Calculated properties

compound & space group & case & functional & remark & result & observed \\
\hline
hexagonal AlBaGe & P$\bar{6}$m2, hexagonal & +1.5% biaxial strain parallel to (0001) & DFT (PBEsol) & - & theoretical band gap 0.0 eV & unstrained AlBaGe (P-6m2): band gap = 0 eV (a metal, no gap) \\
cubic cobalt monoaluminide (CoAl) & P2$_1$3, cubic & - & r2SCAN+SOC & doubtful: the gap is so narrow that the bands may be crossed or inverted & theoretical band gap 0.0 eV & CoAl (Pm-3m): band gap = 0 eV (metallic, no gap) \\
tetragonal TlCu$_2$Se$_2$ & I4/mmm, tetragonal & - & r2SCAN+rVV10 & - & theoretical band gap 0.0 eV & - \\
rhombohedral Sc$_3$GaO$_6$ & R3, rhombohedral & +0.5% biaxial strain parallel to (0001) & SCAN & - & theoretical smallest valence-to-conduction band gap at the same k-point 4.955 eV & - \\
GaAlSb2 & Cm & - & RPBE+D3 & - & electron band mass 0.06 m_0 & - \\
WC-type VN & P-6m2 & - & GFN1-xTB (tight binding) & - & volume per atom 8 Å^3/atom & VN (Fm-3m): volume = 8.82 Å³/atom (293 K, diffraction) \\
NiSe & - & sheet & DFT (r2SCAN) & - & WF 4.7 eV & - \\
BiSbTe$_3$ & - & ultrathin sheet, +3.2% in-plane biaxial strain & DFT (PBEsol) & without LO-TO splitting & highest-frequency Γ mode without LO–TO splitting 156 cm^-1 & - \\
α-Sn2P2O7 & P21/c & +3% biaxial strain in the (001) plane, other dimensions held & DFT-LDA & - & theoretical band gap 3.4 eV & - \\
orthorhombic Nb$_2$FeAlBa$_4$O$_{12}$ & Amm2, orthorhombic & uniaxially strained by +4.5% along [010] & vdW-DF-cx & - & theoretical band gap 0.0 eV & - \\
orthorhombic W$_3$Nb & Ama2, orthorhombic & - & DFT (r2SCAN) & - & volume per atom 17 Å^3/atom & - \\
monoclinic SnGe$_2$Se$_3$ & C2/m, monoclinic & under 6 GPa pressure & PBE0@PBE & doubtful: the gap is so narrow that the bands may be crossed or inverted & theoretical smallest valence-to-conduction band gap at the same k-point 0.125 eV & - \\